Calculated properties

HSE06 gives the lithium aluminum molybdenum oxide Li2AlMoO4 (#13) an average volume per atom of 8.4 A^3/atom.

PBE predicts that CaNiBN (#129) has an average volume per atom of 11.9 A^3/atom.

r²SCAN gives YHfNbO6 (Pc) an average volume per atom of 11.9 A^3/atom.

r2SCAN+U predicts that BaNi3V2O8(OH)2 (R-3m) has an average volume per atom of 11.6 A^3/atom. As measured, BaNi3V2O8(OH)2 (C2/m) has a volume of 11.60 Å³/atom (293 K, diffraction).

r²SCAN gives the erbium palladium boride ErPdB4 (#139) an average volume per atom of 10.8 A^3/atom.

PBE gives the Rb-Li-Pb compound Rb3LiPb4 (#63) an average volume per atom of 41.0 A^3/atom.

r2SCAN+U+rVV10 predicts that the rubidium manganese palladium chloride Rb2MnPdCl6 (#123) has an average volume per atom of 24.6 A^3/atom.

r²SCAN gives the Mn-Rh compound Mn7Rh3 (#38) an average volume per atom of 14.0 A^3/atom.